{"formula": "orthorhombic Pb4Sn2Bi2O13", "sg": "Imm2, #44", "xc": "HSE06 hybrid DFT", "calculated smallest direct gap [eV]": 2.491}
{"formula": "rhombohedral PZT 50/50", "sg": "R3m, #160", "xc": "HSE06 hybrid DFT", "calculated band gap [eV]": 4.03}
{"formula": "trigonal WMoSSe3", "sg": "P3m1, #156", "case": "-2.25% biaxial strain in the (0001) plane", "xc": "GFN1-xTB (tight binding)", "volume [Å³/atom]": 18.0}
{"formula": "tetrataenite (NiFe)", "case": "started as P4/mmm", "experiment": "Fe0.5Ni0.5 (alloy, Fm-3m): saturation moment per atom = 1.69 μB (experimental value quoted from Swartzendruber et al.)", "xc": "DFT (PBE)", "net moment [μB/atom]": 1.62}
{"formula": "rhombohedral Li2NbBiO6", "sg": "R3, #146", "xc": "DFT (PBEsol)", "mean electron mass [m_e]": 0.63}
{"formula": "Sc4N3F3", "sg": "C2", "xc": "DFT (PBE)", "remark": "doubtful: it includes the strain energy of another functional's geometry", "energy of formation [eV/atom]": -2.47}
{"formula": "rhombohedral MgAl2HfO6", "sg": "R32, #155", "xc": "DFT (PBEsol)", "volume [Å³/atom]": 9.3}
{"formula": "NbWSe4", "case": "sheet, +1% biaxial strain in its plane", "xc": "DFT (PBE)", "mean distance to the nearest neighbour [Å]": 2.568, "height between the outermost atoms [Å]": 3.383, "shortest distance from W to its first shell of neighbours [Å]": 2.553, "longest distance from W to its first shell of neighbours [Å]": 2.578}
{"formula": "NaBiZr2O6", "sg": "P4mm", "xc": "r2SCAN meta-GGA", "energy of formation [eV/atom]": -2.81}
{"formula": "trigonal Sc2Ge2Te5", "sg": "P-3m1, #164", "case": "+1% biaxial strain in the (11-20) plane", "xc": "rev-vdW-DF2", "remark": "doubtful", "mean electron mass [m_e]": 0.49}
{"formula": "TaNb2CN2", "sg": "Imm2", "case": "-1.5% biaxial strain in the (001) plane", "xc": "MACE-MPA-0 (machine-learned potential)", "energy relative to the unstrained cell [meV/atom]": 7.178, "mean in-plane stress, positive in tension [GPa]": -7.034}
{"formula": "diamond-cubic Ge", "sg": "Fd-3m", "xc": "DFT (PBEsol)", "remark": "doubtful", "density of states within about 0.2 eV of the Fermi level [states/eV per atom]": 0.018}
{"formula": "rhombohedral Li8HfO6", "sg": "R-3, #148", "case": "+2.4% biaxial strain in the (11-20) plane", "xc": "DFT (PBEsol)", "calculated smallest direct gap [eV]": 5.342}
{"formula": "monoclinic Pb2SO5", "sg": "C2/m, #12", "xc": "PW91", "calculated smallest direct gap [eV]": 3.264}
{"formula": "tetragonal PbSiO4", "sg": "I-4m2, #119", "case": "on the lattice of GeSiO4", "xc": "PBE0@PBE", "calculated band gap [eV]": 4.10}
{"formula": "trigonal ordered In0.5Ga0.5N", "sg": "P3m1, #156", "case": "+1.5% biaxial strain in the (11-20) plane", "xc": "GFN1-xTB (tight binding)", "volume [Å³/atom]": 15.2}
{"formula": "tetragonal SrCaHf2O6", "sg": "P4/mmm, #123", "xc": "DFT (PBE)", "calculated band gap [eV]": 3.71}
{"formula": "tetragonal HfZr2TiO8", "sg": "I-42m, #121", "xc": "rev-vdW-DF2", "mean electron mass [m_e]": 2.93}
{"formula": "β-silicon nitride", "case": "+2.4% biaxial strain in the (0001) plane", "experiment": "unstrained Si3N4 (cubic spinel, Fd-3m): band gap = 4.8 eV (powder, soft X-ray absorption and emission spectroscopy)", "xc": "r2SCAN+rVV10", "calculated smallest direct gap [eV]": 4.920}
{"formula": "anti-CdCl2-type Cs2O", "sg": "R-3m", "experiment": "volume = 33.10 Å³/atom (diffraction)", "xc": "MS2", "volume [Å³/atom]": 35.0}
{"formula": "rutile-type cobalt difluoride", "case": "+1.6% biaxial strain in the (001) plane, other dimensions held", "experiment": "unstrained CoF2 (rutile, P42/mnm): ordered moment = 2.57 μB (powder, for Co, neutron diffraction)", "xc": "DFT (PBEsol)", "largest spin moment on one atom [μB]": 2.547, "mean in-plane stress, positive in tension [GPa]": 3.506}
{"formula": "HfVN2", "sg": "P-6m2", "case": "+2.4% biaxial strain in the (0001) plane", "xc": "DFT-LDA", "volume [Å³/atom]": 10.0}
{"formula": "GeSc2Se2Te2", "sg": "I-4m2", "case": "+2% biaxial strain in the (001) plane", "xc": "r2SCAN meta-GGA", "hole mass (harmonic mean over directions) [m_e]": 0.268, "energy relative to the unstrained cell [meV/atom]": 8.608, "mean in-plane stress, positive in tension [GPa]": 2.560}
{"formula": "orthorhombic ordered Sc0.8Al0.2N", "sg": "Immm, #71", "case": "+0.8% biaxial strain in the (010) plane", "xc": "r2SCAN meta-GGA", "calculated smallest direct gap [eV]": 1.121}